Computed values

We ran r²SCAN+rVV10 on cubic perovskite TiEuO3 and found that its net magnetization is 1.4 μ_B/atom. In experiments on TiEuO3 (perovskite, slightly tetragonal at low temperature, I4/mcm), the saturation moment per atom is 1.346 μB (powder, SQUID magnetometry).

We ran DFT-PBEsol on orthorhombic NiCo5HfGe6 in Cmm2 and found that its net magnetization is 0.0 μ_B/atom.

We ran DFT-PBE on hexagonal Co3CrTi2 in P63/mmc and found that its net magnetization is 0.0 μ_B/atom.

We ran WC on MnS in P63/mmc (at 9 GPa) and found that its net magnetization is 0.0 μ_B/atom.